Computed values

According to DFT-r2SCAN, AlCu2Ba (C2/m) (remark: doubtful: the k-mesh, or the interpolation on it, may be too coarse) has an electronic DOS in a window of about ±0.4 eV centered on the Fermi energy of 0.581 states/eV per atom. As measured, unstrained AgK2Sb (C2221) has a volume of 33.97 Å³/atom (diffraction). At the B3PW91 level, AgK2Sb (Cmcm) (-0.75% uniaxial strain along [100]) shows a V/N of 35.2 Å3/atom.